First-principles data

Sn2CdPb2SeTe4 (Amm2) by HSE06 hybrid DFT => calculated band-gap energy 0.0 eV
Ir4Zn5 (I4/mmm) by HSEsol => calculated band-gap energy 0.0 eV
CoPt2Ni2 (R3m), (11-20) face, 9.2 Å film by BEEF-vdW => calculated band-gap energy 0.0 eV
barium triselenide (Cmcm), (001) face, 8.8 Å film by vdW-DF3-opt1 => calculated band-gap energy 0.7 eV; vs experiment: bulk BaSe3 (P-421m): band gap 1.6 eV (powder, optical absorption edge)